First-principles data

With the RPA on the volume (on r2SCAN's orbitals), we obtain for ThPS (P4/nmm) a V_RPA of 21.29 Å^3/atom.
With HSE06 hybrid DFT, we obtain for Mn5O8 (C2/m) an average volume per atom of 10.4 Å^3/atom. Measurements on it find a volume of 10.42 Å³/atom (diffraction).
With r2SCAN meta-GGA, we obtain for MgSc2O4 (Fd-3m) a shear modulus of 81 GPa and a Young's modulus E of 207 GPa.
Calculations on SrV3O7 (Pmmn) with HSE06 hybrid DFT yield a magnetic moment per atom of 0.00 Bohr magnetons per atom.
Calculations on Th2AsON (P3m1) with r2SCAN meta-GGA yield a crystal density of 9.47 g/cm^3, a decomposition energy ΔEd (compound minus competing phases) of -25 meV/atom and an atomisation energy per atom of 7.02 eV/atom.
With HSE06 hybrid DFT, we obtain for BaMgH4 (Cmcm) a theoretical bandgap energy of 3.28 eV.
With HSE06 hybrid DFT, we obtain for Ca3Al3N5 (P-1) a theoretical bandgap energy of 3.81 eV.
With r2SCAN meta-GGA, we obtain for FeSi-type OsSi (P213) an average volume per atom of 13.5 Å^3/atom. As measured, it has a volume of 13.22 Å³/atom (diffraction).
Calculations on ScBC (P63/mmc) with derived from the RPA on formation and cohesion (on r2SCAN's orbitals) yield a negative of the RPA specific enthalpy of formation of 2.740 kJ/g.
With r2SCAN meta-GGA, we obtain for corundum-type Mg4Nb2O9 an average volume per atom of 10.8 Å^3/atom. When it is measured, the volume is 10.79 Å³/atom (diffraction).
Calculations on NaGdTi2O6 (Pmn21) with r2SCAN+U yield a theoretical bandgap energy of 2.95 eV.
Calculations on RbLiPbO3 (P21/m) with r2SCAN+rVV10 yield an E_f of -1.51 eV/atom.
With r2SCAN meta-GGA, we obtain for RbLiZn3O4 (Cm) an E_f of -1.67 eV/atom.
With r2SCAN meta-GGA, we obtain for a (201)-oriented surface of CaY2BeO5 (Pnma) a surface energy of 1.26 J m-2.
With r2SCAN meta-GGA, we obtain for Na2Pb2Ge2O7 (P-3) an average volume per atom of 15.3 Å^3/atom.
Calculations on the (121) surface of Ca2SnS4 (Pnma) with r2SCAN+rVV10 yield a surface energy of 0.65 J m-2.
Calculations on BiInO4 (Cmmm) with the RPA on formation and cohesion (on r2SCAN's orbitals) (remark: from fcc In) yield a ΔEf^RPA of -1.29 eV/atom.
With r2SCAN meta-GGA, we obtain for Sc2S3 (R-3c) a magnetic moment per atom of 0.00 Bohr magnetons per atom.
Calculations on Ba3V2O7 (I4/mmm) with r2SCAN+U yield a shear modulus of 61 GPa and a Young's modulus E of 155 GPa.
With the RPA on the bulk modulus (on PBEsol's orbitals), we obtain for Na4ReN3 (Cc) a RPA bulk modulus of 44.1 GPa.
With DFT (PBEsol), we obtain for a (103)-oriented surface of Mg2Ni2H5 (P4/mmm) (treated as non-magnetic) an electron work function of 3.66 eV.
With r2SCAN meta-GGA, we obtain for L10 CoPt (P4/mmm) a magnetization μ_0M (r2SCAN) of 1.07 T, a self-consistent anisotropy field Ba at the r2SCAN level of 9.4 T, a theoretical limit of the maximum energy product (self-consistent r2SCAN) of 227 kJ/m³ and a hardness parameter κ from self-consistent r2SCAN calculations of 2.10.
With r2SCAN+rVV10, we obtain for Hg2ZnTeS2 (Cmc21) an average volume per atom of 26.1 Å^3/atom.
Calculations on half-Heusler MnCoSb (F-43m) with r2SCAN meta-GGA yield a B0 of 103 GPa.